Simulation summary

Crystal, Symmetry, experiment, Functional, Remark, Incompressibility [GPa]
rhombohedral Cu2IrOsO6, "R-3, #148", -, SevenNet-0 (machine-learned potential), -, 212
orthorhombic Hf2VCN2, "Imm2, #44", -, PET-OMat-S (machine-learned potential), not the ground state, 245
orthorhombic Ag5AuInSn, "I212121, #24", -, PET-MAD-S 1.6 (machine-learned potential), -, 78
hexagonal Pt6TaGeSi, "P-6, #174", -, PET-OMAD-S (machine-learned potential), -, 213
TiNbAlC, P63mc, "TiNbAlC (alloy, P63/mmc): bulk modulus = 183 GPa (synchrotron XRD in diamond anvil cell)", PET-MAD-S 1.6 (machine-learned potential), -, 155
monoclinic Mo3S4Se2, "Cm, #8", -, PBE+D3(BJ), -, 60
HgInGaTe4, I-4, -, WC, -, 31
L12 PtAu3, Pm-3m, -, EAM (force field), -, 141
In2Ga3As5, C2, -, DFT-PBEsol, -, 62
orthorhombic Hg2Zn3S4Se, "Imm2, #44", -, PET-MAD-S 1.6 (machine-learned potential), -, 64
rhombohedral ScYO3, "R32, #155", -, DFT-PBEsol, -, 164
orthorhombic PtFeCoNi5, "Immm, #71", -, EAM (force field), -, 192